Calculated properties

| formula | symmetry | expt. | theory | remark | result |
|---|---|---|---|---|---|
| cubic HgMg₃Te₄ | No. 215 | - | HSE06 | - | calculated E_g^dir 1.95 eV; calculated SOC-corrected band gap 1.66 eV |
| tetragonal ZnCa₂Si₂O₇ | No. 113 | - | r2SCAN | - | calculated E_g^dir 5.03 eV |
| orthorhombic SnAu₂BaS₄ | No. 20 | - | HSE06 | - | calculated E_g^dir 1.82 eV; calculated SOC-corrected band gap 1.39 eV |
| monoclinic PtZnNa₂O₄ | No. 10 | - | HSE06 | - | calculated E_g^dir 3.07 eV |
| thortveitite-type In₂Ge₂O₇ | No. 12 | band gap 4.43 eV | HSEsol | - | calculated E_g^dir 4.00 eV; crystallographic density D_x 5.80 g/cm^3; energy relative to competing phases 6 meV/atom |
| cubic Ga₃InSb₄ | No. 215 | Ga0.75In0.25Sb (alloy, F-43m): band gap 0.5 eV (polycrystal, 300 K, electrical and optical) | HSE06 | - | calculated E_g^dir 0.53 eV |
| Ce4ZrO10 | R-3m | - | HSE06 | - | calculated E_g^dir 3.42 eV |
| orthorhombic Rh₂TeO₆ | No. 58 | - | r²SCANh | - | calculated E_g^dir 1.58 eV; crystallographic density D_x 7.41 g/cm^3; energy relative to competing phases -62 meV/atom |
| tetragonal Cd₂GeS₄ | No. 121 | - | HSE06 | - | calculated E_g^dir 3.12 eV; calculated SOC-corrected band gap 3.00 eV; crystallographic density D_x 3.93 g/cm^3; energy relative to competing phases 1 meV/atom |
| orthorhombic Sn₃Rb₂O₇ | No. 62 | - | HSE06 | - | calculated E_g^dir 3.41 eV |
| perovskite ScSmO₃ | - | ScSmO3 (Pnma): band gap 5.55 eV (film, ellipsometry) | HSE06 | 4f levels left out | calculated E_g^dir 6.23 eV; calculated SOC-corrected band gap 6.22 eV |
| orthorhombic Ga₄CdSb₄Se | No. 44 | - | HSE06 | - | calculated E_g^dir 0.56 eV |
| monoclinic Zn₂CdMg₂Se₅ | No. 5 | - | HSE06 | - | calculated E_g^dir 2.66 eV |
| BiIrS | P213 | - | HSE06 | - | calculated E_g^dir 1.76 eV |
| BaMn2O4 | Pbcn | - | r²SCAN+U | - | calculated E_g^dir 2.60 eV |
| bixbyite In₂O₃ | - | optical gap 3.7 eV (roughly, the onset of strong absorption, above a weak onset, at an unstated temperature) | HSE06 | - | calculated E_g^dir 2.59 eV |